TM run on Mn₂PdFeN (P4/mmm) finished: density of states within about 0.2 eV of the Fermi energy = 0.550 states/eV per atom, spin polarization near EF = -33.31 %, largest atomic spin magnetic moment = 3.388 μ_B
mBJ run on Au₂GeSe₃ (Cmc2₁), (100) biaxial strain, ε = -0.75% finished: calculated band gap Eg = 1.2 eV
PET-MAD-S 1.6 (machine-learned potential) run on CaInBr6 (Fm-3m) (remark: without LO-TO splitting) finished: highest optical phonon frequency at Γ = 192 1/cm
PBEsol run on Ni₆PdFe₂ (C2/m) finished: unit-cell edge length a = 7.922 Å, b-axis lattice constant = 3.535 Å, length of lattice vector c = 7.520 Å, density = 9.473 g/cm3, avg. NN distance rNN = 2.448 Å, angle β between the conventional lattice vectors a and c = 108.3 deg
MACE-MPA-0 (machine-learned potential) run on Y3NbO7 (Pnma) finished: bulk modulus K = 126 GPa
MACE-MPA-0 (machine-learned potential) run on Au₃AsSe₄ (P-43m) finished: arithmetic mean of the Voigt and Reuss shear moduli = 2.51 GPa, modulus of elasticity (Hill average) = 7.41 GPa, elastic stiffness c11 = 55.91 GPa, elastic stiffness c12 = 51.27 GPa, elastic stiffness c44 = 2.65 GPa, polycrystalline Poisson's ratio ν (Hill average) = 0.477
BEEF-vdW run on Mg₆S₄SeTe (Cm) (remark: doubtful) finished: mh* (harmonic average over directions) = 0.575 m₀
LDA run on V7Ir (I4/mmm) finished: density of states within about 0.2 eV of the Fermi energy = 0.824 states/eV per atom
PBEsol run on MnPtCuAl (F-43m), spins parallel finished: average volume per atom = 13 Å3/atom
optPBE-vdW run on Nb7C2N5 (Immm), Immm order with 48% unlike pairs finished: density of states within about 0.4 eV of the Fermi energy = 0.464 states/eV per atom
r²SCAN run on BaPtZn3 (Pm-3m) finished: ΔEf = -0.5 eV atom⁻¹
HSE06+D3(BJ) run on Zr₂SnS₃Se₃ (R3) finished: calculated Eg^dir = 1.591 eV, 50th-percentile optical transition energy = 4.506 eV
PBEsol run on Zn₄CdSe₃Te₂ (Cm) finished: bulk modulus K = 55 GPa
r²SCAN run on LuPdAl (Pnma), -3% uniaxial strain along [001] finished: unit-cell edge length a = 6.832 Å, b-axis lattice constant = 4.417 Å, length of lattice vector c = 7.441 Å, density = 9.123 g/cm3, avg. NN distance rNN = 2.621 Å, shortest bond length from Pd to its first coordination sphere = 2.542 Å
vdW-DF-cx run on vacancy-ordered double perovskite Rb2TeCl6 (Fm-3m) finished: average volume per atom = 30 Å3/atom; vs experimental value: volume = 29.77 Å³/atom (diffraction)
r²SCAN run on Pd2Ni (I4/mmm), spins alternating (001) planes finished: net spin moment = 0.0 μB per atom
HSE06+D3 run on CO₂-III (Cmce), under uniaxial strain of -1.2% in the [100] direction finished: effective mass of electrons = 0.71 m₀
r²SCAN run on NiCrW (Imma) finished: average volume per atom = 12 Å3/atom
Stillinger-Weber (force field) run on Zn₄Hg₃CdTe₈ (P3m1) finished: arithmetic mean of the Voigt and Reuss shear moduli = 18.07 GPa, modulus of elasticity (Hill average) = 48.19 GPa, elastic stiffness c11 = 78.88 GPa, elastic stiffness c12 = 38.19 GPa, elastic stiffness c13 = 32.41 GPa, elastic stiffness c33 = 71.57 GPa
AM05 run on Sc₃S₄ (C2/m), (010) biaxial strain, ε = -0.75% finished: density of states within about 0.2 eV of the Fermi energy = 0.298 states/eV per atom
PBEsol+U run on GaFeInF₆ (C2), up-down-up-down spin configuration finished: net spin moment = 0.0 μB per atom
MACE-MPA-0 (machine-learned potential) run on NiCoYAs₂ (P4/nmm) finished: arithmetic mean of the Voigt and Reuss shear moduli = 47.81 GPa, modulus of elasticity (Hill average) = 127.6 GPa, elastic stiffness c11 = 200.0 GPa, elastic stiffness c12 = 83.06 GPa, elastic stiffness c13 = 102.6 GPa, elastic stiffness c33 = 178.1 GPa
LDA run on PdTa (P4/nmm) finished: density of states within about 0.2 eV of the Fermi energy = 0.579 states/eV per atom, mean Fermi velocity ⟨vF⟩ = 4.365 10⁵ m/s
PBEsol run on Mn₄Pt₇ (P-1) (remark: not the ground state) finished: net spin moment = 1.5 μB per atom
PBEsol run on TiSrO₃ (R3c) finished: unit-cell edge length a = 5.513 Å, length of lattice vector c = 13.48 Å, density = 5.154 g/cm3, avg. NN distance rNN = 2.056 Å; vs experimental value: TiSrO3 (Pm-3m): density = 5.13 g/cm³ (synthetic)
PET-OMAD-S+D3(BJ) (machine-learned potential) run on Bi₂Sc₂Sb₂Se₉ (Cm) finished: bulk modulus K = 42 GPa
PET-OMAD-S (machine-learned potential) run on Sn₄Pd₂CaSrSi₂ (C2) (remark: doubtful: it relaxed to a cell whose proportions differ from the given one's by over 8%) finished: softest optical mode frequency at q = 0 (negative if unstable) = -61.79 1/cm
PBEsol run on Al₅InB₂N₈ (P3m1) finished: ΔEf = -1.0 eV atom⁻¹
PBEsol run on Pt₃Cr (P6₃/mmc), up-down-up-down spin configuration finished: largest atomic spin magnetic moment = 2.458 μ_B, density of states within about 0.4 eV of the Fermi energy = 1.289 states/eV per atom; vs experimental value: Pt3Cr (Pm-3m): ordered moment = 2.88 μB (for Cr, polarized neutron diffraction)
r²SCAN run on Ag₆SeO₆ (R-3), (11-20) biaxial strain, ε = -2% finished: average volume per atom = 13 Å3/atom
PET-OMat-S (machine-learned potential) run on Fe4MnPd3 (P4/mmm) finished: elastic stiffness c44 = 135.5 GPa, polycrystalline Poisson's ratio ν (Hill average) = 0.244, polycrystalline longitudinal sound velocity = 5.693 km/s, polycrystalline shear wave velocity = 3.314 km/s, θD^el = 468.6 K
PET-MAD-S 1.6 (machine-learned potential) run on hexagonal LiO (P63/mmc), -3% biaxial strain in the (10-10) plane finished: average volume per atom = 7 Å3/atom; vs experimental value: unstrained LiO (P63/mmc): volume = 8.47 Å³/atom (diffraction)